First-principles data

GGA-PBEsol predicts that stishovite (SiO2) (+1.5% [110] uniaxial strain) has a static dielectric constant κ of 11. Experimentally, unstrained SiO2 (amorphous, fused quartz) has a static permittivity of 3.78 (at 1 kHz).
GGA-PBEsol predicts that Sr2BN2Br (No. 166) ((0001)-plane biaxial strain: -2%) has a static dielectric constant κ of 8.
GGA-PBEsol gives K3Mo2O7I (P63/mmc) a static dielectric constant κ of 12.
GGA-PBEsol predicts that HfOS (No. 198) has a static dielectric constant κ of 16.
GGA-PBEsol gives ordered Al0.5Ga0.5As (No. 115) ((001)-plane biaxial strain: +1.6%) (remark: doubtful) a static dielectric constant κ of 14.
GGA-PBEsol predicts that lithium nitride (Li3N) (No. 191) (-1% [0001] uniaxial strain) has a static dielectric constant κ of 11. As measured, unstrained Li3N (P6/mmm) has a static permittivity of 10.5 (in the basal plane, infrared reflectivity).
PBE+D3(BJ) gives wurtzite BN a static dielectric constant κ of 7. As measured, BN (phase not stated) has a static permittivity of 7.1 (298 K, from infrared measurement).
revPBE+D3(BJ) predicts that beryllium selenide (BeSe) (No. 136) has a static dielectric constant κ of 7.
GGA-PBEsol predicts that ScInN2 (P3m1) (-2% biaxial strain in the (0001) plane) has a static dielectric constant κ of 12.
GGA-PBEsol gives Na3F2Cl (C2/m) a static dielectric constant κ of 11.
GGA-PBEsol predicts that lithium tungsten oxide (Li2WO4) (No. 227) (biaxially strained by +2.4% in the (001) plane, cell otherwise fixed) has a static dielectric constant κ of 13. When unstrained Li2WO4 (R-3) is measured, the static permittivity is 5.5 (ceramic, at microwave frequency, sintered at 640 C).
GGA-PBEsol predicts that indium gallium aluminum nitride (InGaAl2N4) (No. 6) has a static dielectric constant κ of 10.
GGA-PBEsol predicts that ordered Sn0.5Ge0.5O2 (No. 88) (remark: doubtful) has a static dielectric constant κ of 21.
GGA-PBE predicts that calcium tungsten oxide (CaWO4) (No. 88) has a static dielectric constant κ of 11. Measurements on it find a static permittivity of 10 (ceramic, microwave frequency, sintered 1150 C).
GGA-PBE gives ordered Ga0.5Al0.5N (No. 156) ((11-20)-plane biaxial strain: -1.5%) a static dielectric constant κ of 9.
PBE+D3(BJ) gives matlockite-type BiOI a static dielectric constant κ of 44.
GGA-PBEsol predicts that LaAlP2 (P3m1) (remark: doubtful) has a static dielectric constant κ of 16.
GGA-PBE gives ordered Ga0.75Al0.25N (No. 156) (-0.75% [0001] uniaxial strain) a static dielectric constant κ of 10.
r²SCAN predicts that indium gallium phosphide (InGa2P3) (No. 119) has a static dielectric constant κ of 12.
GGA-PBEsol gives KO3Br (R3m) (+3% shear strain between [0001] and [11-20]) a static dielectric constant κ of 7. Experiment gives unstrained KO3Br (R3m) a static permittivity of 7.3 (295 K, dielectric measurement at 2 MHz).
GGA-PBE predicts that CaFCl (No. 194) ((11-20)-plane biaxial strain: -1%) has a static dielectric constant κ of 34.
GGA-PBEsol predicts that AlB2N2P (P3m1) (remark: doubtful) has a static dielectric constant κ of 11.
GGA-PBE predicts that PbSbAsO6 (No. 149) ((0001)-plane biaxial strain: +1%) has a static dielectric constant κ of 19.
GGA-PBE predicts that half-Heusler TiCoSb (No. 216) ((111)-plane biaxial strain: -1.2%) has a static dielectric constant κ of 31.
GGA-PBE gives chalcopyrite MgSiN2 ((001)-plane biaxial strain: +0.75%) a static dielectric constant κ of 9. When unstrained MgSiN2 (Pna21) is measured, the static permittivity is 10 (powder).
LDA gives wurtzite AlP (No. 186) a static dielectric constant κ of 11. In the lab, AlP (zincblende, F-43m) shows a static permittivity of 9.8 (298 K).
GGA-PBEsol predicts that Cs2SrV4O12 (P4/mmm) has a static dielectric constant κ of 8.
GGA-PBE gives hieratite (K2SiF6) ((001)-plane biaxial strain: +1%) a static dielectric constant κ of 7.
GGA-PBEsol predicts that ordered Hf0.5Zr0.5O2 (No. 115) ((001)-plane biaxial strain: +1.6%) (remark: doubtful) has a static dielectric constant κ of 178. Experimentally, Hf0.5Zr0.5O2 (orthorhombic Pca2_1 (ferroelectric), Pca21) has a static permittivity of 32 (film, 10 nm, 300 K, capacitance-electric field measurement).
GGA-PBEsol gives ordered MgS0.5Te0.5 (No. 156) ((0001)-plane biaxial strain: +2%) a static dielectric constant κ of 9.
GGA-PBE predicts that lithium arsenide (Li3As) (No. 191) (remark: doubtful) has a static dielectric constant κ of 8.
LDA predicts that yttrium indium nitride (YIn2N3) (No. 164) (remark: doubtful) has a static dielectric constant κ of 38.